Formula  Space group  Theory  Volume [Å³ per atom]  experiment
BaAu₂GeS₄  #23  r²SCAN+rVV10  24.6  -
LiGeBr₃  #1  r²SCAN+rVV10  26.9  -
La₄NTe₄  #215  r²SCAN+rVV10  31.0  -
rhombohedral AgBiSe2  R-3m  DFT-HSE06  24.9  volume = 24.77 Å³/atom (diffraction)